Lu6PtCl10 [P-1, No. 2]
functional: r²SCAN+rVV10
volume: 26.0 Å³/atom

thallous arsenate [P6_3, No. 173]
functional: r2SCAN meta-GGA
volume: 21.5 Å³/atom

Tl2Ba2O5 [Pnma, No. 62]
functional: r2SCAN meta-GGA
volume: 18.4 Å³/atom
measured: volume = 18.17 Å³/atom (diffraction)

Th2PPo [R-3m, No. 166]
functional: r²SCAN+rVV10
volume: 29.2 Å³/atom

potassium dichloroargentate(I) [Pmn2_1, No. 31]
functional: r²SCAN+rVV10
volume: 25.1 Å³/atom

Yb2ReOs3 [P6_3/mmc, No. 194]
functional: DFT (PBEsol)
volume: 17.2 Å³/atom

ZnZrN2 [R-3m]
functional: r²SCAN+D4
volume: 11.7 Å³/atom

RbTlCl [Pmma, No. 51]
functional: r²SCAN+rVV10
volume: 31.1 Å³/atom

K2Pb2O3 [R32, No. 155]
functional: HSE06 hybrid DFT
volume: 23.0 Å³/atom
measured: K2Pb2O3 (I213): volume = 21.31 Å³/atom (diffraction)

BeRh2O4 [Pnma, No. 62]
functional: r2SCAN meta-GGA
volume: 9.7 Å³/atom

barium hexafluoroplumbate(IV) [R-3, No. 148]
functional: r²SCAN+rVV10
volume: 14.6 Å³/atom
measured: BaPbF6 (R-3m): volume = 15.08 Å³/atom (diffraction)

calcium diiodide [Pbcn, No. 60]
functional: r²SCAN+rVV10
volume: 40.4 Å³/atom